Calculated properties

When InBGaAl2P5 (R3m, #160) is calculated with GFN1-xTB (tight binding) (remark: without LO-TO splitting), the top optical phonon is 647 cm-1.

We ran r2SCAN meta-GGA on In2GaAsSb2 (P3m1, #156) (remark: without LO-TO splitting) and found that its top optical phonon is 213 cm-1.

When hcp Re (P63/mmc) (+1% biaxial strain in the (11-20) plane) is calculated with EAM (force field) (remark: without LO-TO splitting), the top optical phonon is 243 cm-1.

We ran PET-MAD-S 1.6 (machine-learned potential) on zinc-blende HgSe (F-43m) (-1.2% biaxial strain in the (111) plane) (remark: without LO-TO splitting) and found that its top optical phonon is 115 cm-1. Experimentally, unstrained HgSe (F-43m) has a highest zone-centre phonon of 132 cm⁻¹ (far-infrared reflectivity).

We ran MACE-MPA-0 (machine-learned potential) on LaMoGe3 (P6_3/mmc, #194) (remark: without LO-TO splitting) and found that its top optical phonon is 256 cm-1.

When Ni3PdGeSi3 (Pm, #6) is calculated with PET-OMat-S (machine-learned potential) (remark: without LO-TO splitting), the top optical phonon is 377 cm-1.

We ran GGA-PBEsol on a freestanding sheet of BiSbTe3 (remark: without LO-TO splitting) and found that its top optical phonon is 171 cm-1.

We ran WC on Rb2LiLuCl6 (R-3m, #166) (remark: without LO-TO splitting) and found that its top optical phonon is 362 cm-1.

When a freestanding sheet of SnSSe (+0.8% equibiaxial in-plane strain) is calculated with PET-MAD-S 1.6 (machine-learned potential) (remark: without LO-TO splitting), the top optical phonon is 329 cm-1.

When CdHgSe2 (P-4m2) (-1% biaxial strain in the (001) plane) is calculated with Stillinger-Weber (force field) (remark: without LO-TO splitting), the top optical phonon is 245 cm-1.

We ran MACE-MPA-0 (machine-learned potential) on Pb2GeSSe2 (Immm, #71) (remark: without LO-TO splitting) and found that its top optical phonon is 194 cm-1.

We ran GGA-PBE on Al2NP (P-4m2) (remark: without LO-TO splitting) and found that its top optical phonon is 508 cm-1.

When TaWSi4 (Cmmm, #65) (-2.25% [001] uniaxial strain) is calculated with PET-MAD-S 1.6 (machine-learned potential) (remark: without LO-TO splitting), the top optical phonon is 390 cm-1.

We ran DFT-LDA on InBr (Cmcm) (-1% uniaxial strain along [100]) (remark: without LO-TO splitting) and found that its top optical phonon is 109 cm-1.

We ran MACE-MPA-0 (machine-learned potential) on Mg3Sc3Tl2 (Amm2, #38) (remark: without LO-TO splitting) and found that its top optical phonon is 217 cm-1.

When AgAl5 (P2/m, #10) is calculated with MACE-MPA-0 (machine-learned potential) (remark: without LO-TO splitting), the top optical phonon is 257 cm-1.

We ran GGA-PBEsol on LiBiO3 (C2/m, #12) (remark: without LO-TO splitting) and found that its top optical phonon is 561 cm-1.

When La5Pb3 (P63/mcm) is calculated with GGA-PBE (remark: without LO-TO splitting), the top optical phonon is 117 cm-1.

We ran PW91 on Cs2SnClI5 (I4mm, #107) (remark: without LO-TO splitting) and found that its top optical phonon is 251 cm-1.

When cubic GaAs (+1.6% [110] uniaxial strain) is calculated with GFN1-xTB (tight binding) (remark: without LO-TO splitting), the top optical phonon is 213 cm-1. In the lab, unstrained GaAs (F-43m) shows a highest zone-centre phonon of 268.2 cm⁻¹ (far-infrared ellipsometry).

We ran MACE-MPA-0 (machine-learned potential) on In2GaPAs2 (Cm, #8) (remark: without LO-TO splitting) and found that its top optical phonon is 323 cm-1.

When rock salt RbH is calculated with GGA-PBEsol (remark: without LO-TO splitting), the top optical phonon is 434 cm-1.

We ran GFN1-xTB (tight binding) on wurtzite InAs (P63mc) (+1.2% biaxial strain in the (11-20) plane) (remark: without LO-TO splitting) and found that its top optical phonon is 228 cm-1. Measurements on InAs (P63mc) find a highest zone-centre phonon of 217.2 cm⁻¹ (nanostructure, 78 K, Raman scattering).

We ran PET-OMAD-S (machine-learned potential) on a freestanding sheet of WTe2 (remark: without LO-TO splitting) and found that its top optical phonon is 244 cm-1.